cubic perovskite lanthanum aluminate ((111) biaxial strain, ε = -2%) was studied in PBE+D4, where its volume equals 10.5 Å³ per atom. In experiments on unstrained LaAlO3 (Pm-3m), the volume is 11.08 Å³/atom (diffraction). orthorhombic TiGeSi$_2$O$_8$ (Immm) ((100) biaxial strain, ε = +2%) was studied in r2SCAN meta-GGA, where its volume equals 9.1 Å³ per atom. orthorhombic Ca$_2$Zn$_3$O$_5$ (Immm) (at p = 16 GPa) was studied in MACE-MPA-0 (machine-learned potential), where its volume equals 11.0 Å³ per atom. HfTe2 (P-3m1) (-4.5% uniaxial strain along [1-100]) was studied in PBE+D3(BJ), where its volume equals 27.8 Å³ per atom. A-type lanthanum oxide (-0.75% strain applied along the [1$\bar{1}$00] axis) was studied in DFT-LDA, where its volume equals 15.8 Å³ per atom. In experiments on unstrained La2O3 (Ia-3), the volume is 18.62 Å³/atom (diffraction). Within DFT (PBE), tetragonal La$_2$CoO$_4$ (I4/mmm) ((110) biaxial strain, ε = -1%) is found to have a volume of 13.3 Å³ per atom. Experiment gives unstrained La2CoO4 (Cmce) a volume of 13.50 Å³/atom (diffraction). HfCoNiSi2 (I-4m2) (+0.75% biaxial strain in the (100) plane) was studied in DFT (PBEsol), where its volume equals 13.2 Å³ per atom. rhombohedral AlBN$_2$ (R3m) ((0001) biaxial strain, ε = +0.5%) was studied in PET-MAD-S 1.6 (machine-learned potential), where its volume equals 8.2 Å³ per atom. Within PW91, zinc-blende InSb (F-43m) is found to have a volume of 36.5 Å³ per atom. Experimentally, it has a volume of 33.85 Å³/atom (diffraction). monoclinic W$_3$Ag (P2/m) was studied in r2SCAN meta-GGA, where its volume equals 16.1 Å³ per atom. Within DFT (PBE), zincblende cadmium telluride (F$\bar{4}$3m) is found to have a volume of 36.3 Å³ per atom. In experiments on it, the volume is 34.01 Å³/atom (diffraction). Cu2NiAg (F-43m) was studied in DFT (PBE), where its volume equals 13.2 Å³ per atom. NaLiNb2O6 (R3) was studied in DFT (PBEsol), where its volume equals 11.3 Å³ per atom. cubic Er$_4$Co$_7$Ga$_6$ (Im$\bar{3}$m) was studied in DFT (PBE), where its volume equals 15.9 Å³ per atom. orthorhombic ordered Tl$_3$Si$_{0.5}$Ge$_{0.5}$F$_7$ (Cmmm) ((100) biaxial strain, ε = -1.2%) was studied in r2SCAN meta-GGA, where its volume equals 16.5 Å³ per atom. MgZnO2 (C2/m) (+1% uniaxial strain along [001]) was studied in DFT (PBEsol), where its volume equals 9.6 Å³ per atom. Within DFT (PBEsol), trigonal LaYbAl$_2$O$_6$ (P$\bar{3}$m1) (at p = 10 GPa) is found to have a volume of 11.6 Å³ per atom. Ca₂TiMoO₆ (P4/mmm) was studied in DFT (PBEsol), where its volume equals 11.6 Å³ per atom. orthorhombic Fe$_3$CoPt$_4$Ni$_4$ (Pmm2) was studied in DFT (PBE), where its volume equals 12.9 Å³ per atom. Within PET-MAD-S 1.6 (machine-learned potential), tetragonal ordered Zr$_{0.5}$Ti$_{0.5}$N (P4/mmm) (+3% strain applied along the [001] axis) is found to have a volume of 11.2 Å³ per atom. Within r2SCAN meta-GGA, monoclinic ordered PtGe$_{0.25}$Si$_{0.75}$ (P2$_1$/m) (at p = 10 GPa) is found to have a volume of 14.2 Å³ per atom. Sr3Zr2SnO9 (P4/mmm) (at 4 GPa) was studied in PET-MAD-S 1.6 (machine-learned potential), where its volume equals 13.6 Å³ per atom. Within PET-OMat-S (machine-learned potential), monoclinic cuprous chromite (C2/m) (remark: doubtful) is found to have a volume of 11.5 Å³ per atom. Experiment gives CuCrO2 (R-3m) a volume of 10.91 Å³/atom (diffraction). orthorhombic HfZr$_2$O$_6$ (Immm) (at p = 4 GPa) was studied in PET-MAD-S 1.6 (machine-learned potential), where its volume equals 10.7 Å³ per atom.